{"formula": "AgCu4 (121)", "sg": "I4/m", "xc": "r2SCAN", "remark": "on (121), next to Cu", "Ea(H2O* dissociation, r2SCAN) [eV]": 1.17, "r2SCAN H2O(g) dissociative chemisorption barrier [eV]": 0.85, "r2SCAN energy of H2O fragments coadsorbed on neighboring sites [eV]": -0.56, "ETS for H2O dissociation in r2SCAN [eV]": 0.851}
{"formula": "pseudobrookite-type TiSc2O5", "xc": "DD-RSH-CAM", "calculated energy gap [eV]": 6.50}
{"formula": "ZnLa2O4", "sg": "Cmce", "xc": "HSEsol", "average volume per atom [A^3/atom]": 13.6}
{"formula": "Mo2Mg4O9 (10-1)", "sg": "C2/c", "xc": "r2SCAN", "specific surface energy [J m-2]": 1.07}
{"formula": "Ta2Ni3Si", "sg": "P63/mmc", "xc": "r2SCAN", "net magnetization [μ_B/atom]": 0.48}
{"formula": "IrN2", "sg": "P21/c", "xc": "HSE06", "calculated minimum direct band gap [eV]": 1.75, "calculated band gap including spin-orbit coupling [eV]": 1.11}
{"formula": "TiNa2Te3", "sg": "C2/m", "xc": "r²SCAN+rVV10", "calculated minimum direct band gap [eV]": 0.55}
{"formula": "ZnN6", "sg": "C2", "xc": "r2SCAN", "self-trapped hole (STH) level above Ev [eV]": 1.82, "self-trapping energy of the hole polaron [eV]": 0.707}
{"formula": "Rh2CaB2", "sg": "Fddd", "xc": "r2SCAN", "calculated energy gap [eV]": 0.00}
{"formula": "CrGeSbO6", "sg": "P42nm", "xc": "r²SCAN+U", "largest atomic magnetic moment [μ_B]": 2.42, "magnetisation μ0M [T]": 0.00, "energy change from FM to the most stable non-FM ordering [meV per magnetic atom]": -2}
{"formula": "Ni3PtSi4", "sg": "P21/m", "case": "(012) surface", "xc": "r2SCAN", "remark": "on (012), with the saddle 0.35 eV below the gas", "r2SCAN H2O(g) dissociative chemisorption barrier [eV]": 0.00}
{"formula": "SrLaTa2O3N3", "sg": "P1", "xc": "r²SCAN+rVV10", "average volume per atom [A^3/atom]": 13.1}
{"formula": "Y3Ni4P4", "sg": "Immm", "case": "(100) surface", "xc": "r2SCAN", "r2SCAN molecular adsorption energy of NH3 [eV]": -1.04}
{"formula": "Sn4In2NiLu2 (151)", "sg": "Cmmm", "case": "no spin", "xc": "r2SCAN", "work function φ [eV]": 4.00}
{"formula": "chalcopyrite InLiTe2", "xc": "r2SCAN", "ρ_calc [g cm⁻³]": 4.63, "decomposition energy (negative if stable) [meV/atom]": -41, "cohesion energy [eV/atom]": 2.91, "experimental value": "density = 4.87 g/cm³ (tetragonal)"}
{"formula": "W2CuTbO8", "sg": "P-1", "case": "Cl at an interstitial site", "xc": "the study of a defect (r²SCAN, against HSE06's band edges)", "defect formation energy E_f (EF at midgap, most favorable chemical potentials) [eV]": 3.03, "interstitial formation energy at mid-gap (elemental reference) [eV]": 1.83}
{"formula": "Pb2ZrTiO6", "sg": "P4mm", "case": "neutral O vacancy", "xc": "r²SCAN+U", "vacancy-induced change in total magnetic moment [μ_B]": 0.00}
{"formula": "Ni5ZrO10B2", "sg": "Pnma", "xc": "r²SCANh", "largest atomic magnetic moment [μ_B]": 1.69, "magnetisation μ0M [T]": 0.00, "energy change from FM to the most stable non-FM ordering [meV per magnetic atom]": -17}
{"formula": "monticellite (MgCaSiO4)", "sg": "Pnma", "xc": "derived from HSE06, and from the study of self-trapping (r²SCAN, with the carrier's self-interaction removed), with any spin-orbit correction", "calculated bandgap with any SOC correction, minus the depth of the hole polaron level [eV]": 4.29}
{"formula": "CrWV2", "sg": "Immm", "xc": "r2SCAN", "shear modulus μ [GPa]": 58, "elastic modulus (E) [GPa]": 161}
{"formula": "Sn3Zr5C", "sg": "P63/mcm", "xc": "PBEsol", "shear modulus μ [GPa]": 80, "elastic modulus (E) [GPa]": 198}
{"formula": "beta-SnS", "sg": "Cmcm", "xc": "HSE06+D3", "calculated minimum direct band gap [eV]": 0.96, "calculated band gap including spin-orbit coupling [eV]": 0.30, "ρ_calc [g cm⁻³]": 5.54, "decomposition energy (negative if stable) [meV/atom]": 17, "experimental value": "SnS (Pnma): band gap = 1.06 eV (single crystal, XPS and inverse photoemission); SnS (herzenbergite, Pnma): density = 5.22 g/cm³; SnS (orthorhombic puckered-layer (Pmcn), Pnma): smallest direct gap = 1.28 eV (300 K, polarized reflection/transmission)"}
{"formula": "Al2Zr", "sg": "Fd-3m", "xc": "r2SCAN", "net magnetization [μ_B/atom]": 0.00}
{"formula": "CaAl2Si2-type Cd2BaAs2", "xc": "r2SCAN", "average volume per atom [A^3/atom]": 27.7}